Simulation summary

* Cs$_{4}$IO$_{6}$(IO$_{3}$)$_{2}$ (R$\bar{3}$m, rhombohedral): DFT-r2SCAN (remark: the magnetic order is undecided) largest atomic moment 0.40 μB, magnetisation 0.09 T, size of the spin polarisation at Fermi level 100 %, lead of parallel spins over the best other order 1 meV per magnetic atom
* Pr2NiMnO6 (P21/c): r2SCAN+U (remark: 4f moments left out) largest atomic moment 2.74 μB, magnetisation 0.50 T, lead of parallel spins over the best other order 29.1 meV per magnetic atom; vs measured: saturation moment per atom = 0.548 μB (polycrystal, 5 K, magnetisation to 5 T)
* Mn2O3(TeO3) (P31m): DFT-PBE largest atomic moment 2.16 μB, magnetisation 0.00 T, lead of parallel spins over the best other order -77 meV per magnetic atom
* MnCl$_{2}$ (I$\bar{4}$2d, tetragonal): r2SCAN+U largest atomic moment 4.33 μB, magnetisation 0.00 T, lead of parallel spins over the best other order -45.2 meV per magnetic atom
* Cs$_{2}$Co$_{2}$O$_{5}$ (Aea2, orthorhombic): r2SCAN+U largest atomic moment 2.79 μB, magnetisation 0.00 T, lead of parallel spins over the best other order -438.5 meV per magnetic atom
* Gd$_{2}$CuO$_{4}$ (I4/mmm, tetragonal): DFT-r2SCAN largest atomic moment 6.85 μB, magnetisation 0.00 T, lead of parallel spins over the best other order -27 meV per magnetic atom
* LiTiVO$_{4}$ (Pmn2$_{1}$, orthorhombic): r2SCAN+U largest atomic moment 1.45 μB, magnetisation 0.00 T, lead of parallel spins over the best other order -20 meV per magnetic atom
* LiCo$_{3}$S$_{4}$ (I$\bar{4}$2m, tetragonal): DFT-r2SCAN largest atomic moment 2.24 μB, size of the spin polarisation at Fermi level 95 %, lead of parallel spins over the best other order -148 meV per magnetic atom
* ZrNb$_{2}$Te$_{6}$ (P$\bar{3}$1m, trigonal): r2SCAN+D4 (remark: the magnetic order is undecided) largest atomic moment 0.41 μB, magnetisation 0.00 T, size of the spin polarisation at Fermi level 0.0 %, lead of parallel spins over the best other order -4 meV per magnetic atom
* Sr$_{2}$FeF$_{6}$ (Cmce, orthorhombic): DFT-PBE largest atomic moment 3.35 μB, magnetisation 0.33 T, lead of parallel spins over the best other order 0.0 meV per magnetic atom
* TiCoH$_{6}$ (R$\bar{3}$m, rhombohedral): DFT-r2SCAN largest atomic moment 0.50 μB, magnetisation 0.25 T, size of the spin polarisation at Fermi level 100 %, lead of parallel spins over the best other order 23 meV per magnetic atom
* OsBr$_{4}$ (Cmmm, orthorhombic): DFT-r2SCAN largest atomic moment 1.12 μB, magnetisation 0.00 T, lead of parallel spins over the best other order -9.5 meV per magnetic atom